DFT-PBE predicts that FeNiB2 in Amm2 has a volume of 8.0 Å3/atom. CHGNet 0.3.0 (machine-learned potential) gives 4H-SrMnO3 in P63/mmc (remark: not the ground state) a volume of 12.3 Å3/atom. Experiment gives it a volume of 11.64 Å³/atom (diffraction). rigid-ion Morse (force field) predicts that SrCaTi2O6 in I-42m has a volume of 11.7 Å3/atom. Tersoff (force field) predicts that 8H-carborundum (ε_[11-20] = -1.5%, uniaxial) has a volume of 10.3 Å3/atom. In the lab, unstrained SiC (8-layer polytype, P63mc) shows a volume of 10.34 Å³/atom (diffraction). PET-OMat-S (machine-learned potential) gives Ca2RuTaO6 in P4/mmm (at 12 GPa) a volume of 11.9 Å3/atom. DFT-PBEsol gives orthorhombic Ag$_{3}$Cd in Pnnm, No. 58 a volume of 17.3 Å3/atom. DFT-PBEsol gives orthorhombic GaAlO$_{3}$ in Pmn2$_{1}$, No. 31 a volume of 14.2 Å3/atom. DFT-PBEsol predicts that ZrTe in P-6m2 has a volume of 23.2 Å3/atom. Experimentally, it has a volume of 23.68 Å³/atom (diffraction). DFT-PBEsol gives orthorhombic YPb$_{2}$ in Cmce, No. 64 a volume of 28.2 Å3/atom. Experiment gives YPb2 (Cmcm) a volume of 27.77 Å³/atom (diffraction). DFT-PBE gives rhombohedral MoSn$_{3}$S$_{8}$ in R-3m, No. 166 a volume of 24.1 Å3/atom. PBE+D4 predicts that tetragonal cadmium difluoride in P4$_{2}$/mnm, No. 136 has a volume of 15.9 Å3/atom. As measured, CdF2 (Fm-3m) has a volume of 13.03 Å³/atom (diffraction). rSCAN gives hexagonal WGe in P-6m2, No. 187 a volume of 15.9 Å3/atom. SevenNet-l3i5 (machine-learned potential) gives orthorhombic Si$_{2}$GeO$_{6}$ in C222, No. 21 (biaxially strained by -1.2% in the (100) plane) a volume of 14.7 Å3/atom. EAM (force field) gives trigonal TiMo$_{3}$Fe$_{8}$ in P3m1, No. 156 (ε_[0001] = -1.5%, uniaxial) a volume of 13.1 Å3/atom. DFT-r2SCAN predicts that orthorhombic ordered W$_{0.5}$Mo$_{0.5}$O$_{3}$ in Cmm2, No. 35 (ε_[001] = -1.5%, uniaxial) has a volume of 14.0 Å3/atom. DFT-PBEsol gives tetragonal HfZr$_{3}$Si$_{4}$S$_{4}$ in I4mm, No. 107 a volume of 16.5 Å3/atom. DFT-PBE gives PdCo in P-3m1 a volume of 13.3 Å3/atom. DFT-r2SCAN predicts that Pt6GeSi2 in P-6 (+1.5% biaxial strain in the (0001) plane) has a volume of 15.0 Å3/atom. DFT (LDA) gives rhombohedral ordered Mg$_{0.5}$Zn$_{0.5}$O in R-3m, No. 166 (ε_[11-20] = +1.5%, uniaxial) a volume of 9.2 Å3/atom. PET-OMat-S (machine-learned potential) predicts that monoclinic GeCSe$_{4}$ in C2/m, No. 12 (under 1.5 GPa pressure) has a volume of 25.5 Å3/atom. DFT (LDA) predicts that monoclinic CuCo$_{2}$BiO$_{4}$ in C2/m, No. 12 (under 5 GPa pressure) has a volume of 10.7 Å3/atom. PET-OMat-S (machine-learned potential) gives tetragonal Ba$_{2}$La$_{2}$CuO$_{6}$ in I4/mmm, No. 139 a volume of 17.6 Å3/atom. rev-vdW-DF2 predicts that rhombohedral ZrSnPtSe$_{6}$ in R3, No. 146 (biaxially strained by -1.6% in the (0001) plane) has a volume of 24.5 Å3/atom. vdW-DF-cx predicts that fluorite magnesium difluoride in Fm-3m, No. 225 (ε_[110] = -2%, uniaxial) has a volume of 10.3 Å3/atom. When unstrained MgF2 (P42/mnm) is measured, the volume is 10.87 Å³/atom (diffraction).